{"formula": "wurtzite BP", "sg": "P63mc", "case": "+0.5% equibiaxial strain in (10-10)", "xc": "r²SCAN0", "computed minimum direct band gap [eV]": 4.396, "energy relative to the unstrained structure [meV per atom]": 0.759, "mean biaxial stress (tension positive) [GPa]": 2.417, "measured": "BP (F-43m): smallest direct gap = 4.25 eV (film, photo- and electroreflectance)"}
{"formula": "MoS6SnW", "sg": "Cm", "xc": "r2SCAN", "computed minimum direct band gap [eV]": 0.596}
{"formula": "Ag2Cl6PbSr", "sg": "R-3", "xc": "evGW0@r²SCAN", "computed minimum direct band gap [eV]": 5.624}
{"formula": "Au3PS4", "sg": "I-42m", "xc": "HSE06", "remark": "doubtful", "computed minimum direct band gap [eV]": 0.920}
{"formula": "As2GaN3", "sg": "P3m1", "xc": "PBEsol", "remark": "doubtful: the gap is so narrow that the bands may be crossed or inverted", "computed minimum direct band gap [eV]": 0.456}
{"formula": "gamma-N5P3", "case": "uniaxial strain ε = -2% along [100]", "xc": "PBEsol", "computed minimum direct band gap [eV]": 3.165}
{"formula": "Al3As2InSb2", "sg": "R3m", "xc": "r²SCAN+SOC", "computed minimum direct band gap [eV]": 0.636}
{"formula": "MgIn2ZrN4", "sg": "I-42m", "xc": "HSE12", "computed minimum direct band gap [eV]": 3.392, "hole conductivity effective mass (directional harmonic mean) [m₀]": 1.491, "G_VRH [GPa]": 55.27, "polycrystalline Young's modulus (Hill) [GPa]": 146.9, "stiffness matrix element C11 [GPa]": 183.4, "stiffness matrix element C12 [GPa]": 124.3}